First-principles data

1. cubic perovskite MgKH3, -0.75% equibiaxial strain in (001): HSEsol calculated minimum direct energy gap 5.881 eV
2. NbTa2Si6 [C222]: PBE lattice constant a 4.807 Å, cell length b 8.330 Å, cell parameter along the c axis 6.599 Å, calculated density 7.834 g/cm³, nearest-neighbor distance averaged over all atoms 2.583 Å, shortest Nb–X distance (X in the first shell) 2.614 Å
3. hcp Au [P63/mmc], +5.4% shear strain between [1-100] and [0001]: MACE-MPA-0 (machine-learned potential) strain energy E_s 3.285 meV atom⁻¹, τ_shear 1.053 GPa
4. fcc Co: r2SCAN elastic stiffness constant C12 173.7 GPa, elastic stiffness constant C44 162.6 GPa, highest spin moment of any atom 1.874 μB, ν_H 0.286, aggregate compressional wave velocity V_P 6.220 km s⁻¹, transverse sound velocity v_t of the polycrystalline aggregate 3.405 km s⁻¹ [observed: C12 160 GPa (298 K), C44 92 GPa (298 K), Poisson's ratio 0.337 (β (fcc), 298 K); Co (P63/mmc): transverse speed of sound 3.04 km/s (polycrystal); Co (cubic close-packed (fcc), nanocrystalline, Fm-3m): ordered moment 1.8 μB (film, 21.6 nm, for Co, 300 K, SQUID magnetometry); Co (hcp, P63/mmc): longitudinal speed of sound 5730 m/s (293 K)]